DFT results

- Ag8GeS6 [Pna2_1, no. 33], geometry optimized with r2SCAN: HSE theoretical least direct gap 1.54 eV; vs experimental value: band gap 1.39 eV (single crystal, photocurrent quantum yield spectra)
- K2O3Si [P2_1/c, no. 14]: B3LYP (remark: it relaxed far from the starting structure) theoretical least direct gap 5.56 eV
- Cd2Sb2Sr [P-3m1, no. 164], using the r2SCAN-rVV10 relaxed structure: CAM-B3LYP theoretical least direct gap 2.72 eV
- Cl3CsIn [I4/m, no. 87]: GGA-PBE theoretical least direct gap 2.13 eV; vs experimental value: optical gap 2.9 eV (charge-ordered distorted double perovskite, 300 K, optical absorbance in diamond anvil cell)
- pyrochlore-type La2O7Zr2: HSE theoretical least direct gap 5.65 eV
- CoO3Ti [R-3, no. 148]: r2SCANh theoretical least direct gap 2.93 eV
- Tl2CdSnSe4 [I-42m], on the r2SCAN+rVV10 structure: HSE06 with spin-orbit coupling theoretical least direct gap 0.89 eV; vs experimental value: band gap 1.39 eV (optical)
- Ga2GeS6Sn [Fdd2, no. 43], using the r2SCAN-rVV10 relaxed structure: G0W0@HSE06 theoretical least direct gap 2.78 eV